Computed values

A substitutional W impurity at the Ge site in hexagonal MnCoGe (#194) (substituted fraction x = 1/12) was studied in DFT (PBEsol), where its DOS within ~0.4 eV of EF equals 0.841 states/eV per atom, its near-EF spin polarization equals -13.70 %, its net spin magnetization integrated over the cell equals 30.21 μB and its highest spin magnetic moment among all atomic sites equals 2.527 μB.
Within DFT (PBEsol), tetragonal BaAg2InSe4 (#121) is found to have a compression modulus of 47 GPa.
Within DFT (PBEsol), a (001) film of MnAsSe (about 8 Å thick (on the ordered crystal's own axes), with Sb for the outermost As) is found to have a DOS within ~0.2 eV of EF of 0.465 states/eV per atom, a near-EF spin polarization of 8.04 % and a highest spin magnetic moment among all atomic sites of 2.973 μB.
the (010) monoclinic AcCN2F surface (#11) (thickness t = 12.3 Å) was studied in mBEEF, where its electron affinity equals 1.18 eV.
Within DFT (r2SCAN), the (010) orthorhombic Ti3MoCo2Si3 surface (#38) (thickness t = 10.7 Å) is found to have a vacuum work function of 4.08 eV.
Within DFT (PBEsol), the (100) orthorhombic EuCoO3 surface (thickness t = 10.6 Å) (remark: doubtful) is found to have a DOS within ~0.2 eV of EF of 1.266 states/eV per atom, a near-EF spin polarization of 88.51 % and a highest spin magnetic moment among all atomic sites of 6.224 μB.
A substitutional Pd impurity at the Pt site (next to 6 Te) in mitrofanovite Pt3Te4 (doped with 16.7% palladium) was studied in r2SCAN+D3(BJ), where its DOS within ~0.4 eV of EF equals 0.321 states/eV per atom.
orthorhombic lithium orthoniobate (Li3NbO4) (#31) was studied in hybrid DFT (HSE06), where its atomic volume equals 11.2 Å³ per atom. In the lab, Li3NbO4 (C2/m) shows a volume of 9.48 Å³/atom (300 K, diffraction).
Within B3PW91, a substitutional P impurity at the Se site (site 3 of 3) in trigonal Hf3Sn2S7Se3 (#156) (substituted fraction x = 1/9) (remark: doubtful: the k-mesh, or the interpolation on it, may be too coarse) is found to have a net spin magnetization integrated over the cell of 0.000 μB and a highest spin magnetic moment among all atomic sites of 0.000 μB.
monoclinic Sr2GaGeN (#11) was studied in SOGGA11, where its Voigt–Reuss–Hill shear modulus equals 30.08 GPa, its modulus of elasticity (Hill average) equals 72.64 GPa, its Poisson's ratio from the Hill-averaged bulk and shear moduli equals 0.207, its longitudinal sound speed in the polycrystalline material equals 4.279 km/s, its isotropic aggregate VS equals 2.600 km/s and its Debye temperature ΘD from the average sound velocity equals 293.5 K.
Within r2SCAN+SOC, the (110) tetragonal Au2AgZn surface (#123) (thickness t = 6.3 Å) is found to have a vacuum work function of 4.57 eV.
the (010) orthorhombic MoInO4 surface (#65) (thickness t = 10.2 Å) was studied in DFT (PBEsol) (remark: doubtful: the cell isn't fully relaxed), where its magnetic moment equals 0.13 μB/atom.
the (0001) hexagonal Ag3InGa3 surface (#194) (thickness t = 4.7 Å) was studied in SG4 (remark: doubtful: it includes the strain energy of another functional's geometry), where its surface energy equals 0.69 J/m2.
the (11-20) rhombohedral PtPdNi2 surface (#166) (thickness t = 5.3 Å) was studied in hybrid DFT (HSE06), where its DOS within ~0.2 eV of EF equals 0.180 states/eV per atom, its near-EF spin polarization equals -4.54 % and its highest spin magnetic moment among all atomic sites equals 1.290 μB.
orthorhombic Ti2CrCN2 (#71) was studied in DFT (PBEsol), where its compression modulus equals 270 GPa.
Within DFT (r2SCAN), C substituting for N (next to 6 Ti) in ScTiSnN (P-3m1) (1 in 8) is found to have an a of 3.224 angstrom, a c-axis lattice parameter of 13.96 angstrom, an average bond length at the dopant site (6 nearest neighbors) of 2.142 angstrom and a per-atom volume change ΔV/V0 of 0.301 %.